DFT results

Task: estimate the PBEsol result for PbF<sub>3</sub> (space group Fm-3m).
Answer: calculated band-gap energy 1.78 eV

Task: estimate the HSE12 result for the (11-20) surface of SrMgCu<sub>2</sub>Ga<sub>2</sub> (space group P-3m1) (8.5 Å thick).
Answer: calculated band-gap energy 0.00 eV

Q: What does HSE06 give for the (101) surface of Ta5Mo4Pt (space group P4/mmm) (12.6 Å film)?
A: The calculated band-gap energy is 0.00 eV.

Q: What does HSE06 give for KLiHgF<sub>6</sub> (space group P312)?
A: The calculated band-gap energy is 0.00 eV.

Q: What does HISS give for iron (Fe) (space group Fm-3m) (remark: doubtful)?
A: The calculated band-gap energy is 0.00 eV.
When Fe (Im-3m) is measured, the band gap is 0 eV (a metal, no gap).

Q: What does HSE06 give for CaScSe<sub>2</sub> (space group R-3m)?
A: The calculated band-gap energy is 0.00 eV.

Q: What does PBEsol give for LaPt<sub>2</sub>ZnSi (space group P4/nmm)?
A: The calculated band-gap energy is 0.00 eV.

Task: estimate the HSE06+D3 result for a sheet of ScPS4 (space group P-1) (1 layer).
Answer: calculated band-gap energy 3.06 eV